DFT results

compound; symmetry; functional; remark; volume per atom [Å³/atom]; measured
monoclinic Li2Sb2Se3S; Pm; PET-OMat-S (machine-learned potential); -; 24; -
rhombohedral BiSbS3; R3m; PET-OMat-S+D3(BJ) (machine-learned potential); -; 25; -
low cristobalite (SiO2); -; MACE-MPA-0 (machine-learned potential); -; 16; volume = 14.11 Å³/atom (10 K, diffraction)
Cs2SiP2; Ibam; MACE-MPA-0 (machine-learned potential); -; 33; volume = 32.66 Å³/atom (diffraction)
monoclinic ordered W0.5Mo0.5Te2; C2/m; rev-vdW-DF2; -; 26; -
tetragonal scheelite BiVO4; -; PET-MAD-S 1.6 (machine-learned potential); -; 13; BiVO4 (Pbcn): volume = 13.44 Å³/atom (diffraction)
orthorhombic Sc2MgZnAl2O8; Imm2; rigid-ion Morse (force field); -; 11; -
epsilon-FeSi; P213; PET-OMat-S (machine-learned potential); -; 11; -
orthorhombic Ru4CoNiAl6; Cmmm; SevenNet-0 (machine-learned potential); -; 13; -
monoclinic ZrSnS2Se2; Pm; PET-OMAD-S+D3(BJ) (machine-learned potential); -; 22; -
Bi-I; -; DFT (LDA); -; 34; volume = 35.38 Å³/atom (diffraction)
cubic Co; Fm-3m; DFT-PBE; -; 11; volume = 11.13 Å³/atom (291 K, diffraction)
tetragonal In4Sb2AsP; P-42m; DFT-PBE; -; 32; -
tetragonal Ni3Cu2; I4/mmm; SevenNet-l3i5 (machine-learned potential); -; 11; -
monoclinic ZnCdGeSiO6; Pc; DFT-r2SCAN; -; 9; -
rhombohedral CoAuIn4; R-3m; DFT-PBE; -; 22; -
NiAsP; Pca21; DFT-r2SCAN; -; 15; -
monoclinic YNbO4; P2/c; DFT-r2SCAN; -; 12; YNbO4 (C2/c): volume = 12.22 Å³/atom (diffraction)
Li4AgAuF10; Amm2; PBE+D3(BJ); doubtful: it relaxed to a cell whose proportions differ from the given one's by over 8%; 13; -
monoclinic Sn2Ge3Si7; Cm; SevenNet-l3i5 (machine-learned potential); -; 23; -
W2MoS8O; Cmmm; PET-MAD-S 1.6 (machine-learned potential); -; 26; -
trigonal Y2CH2; P-3m1; DFT-PBEsol; -; 13; volume = 13.88 Å³/atom (diffraction)
tetragonal Zr2CN; P4/mmm; DFT-PBE; -; 13; -
tetragonal ScCo2Si2; I4/mmm; PET-OMat-S (machine-learned potential); -; 14; -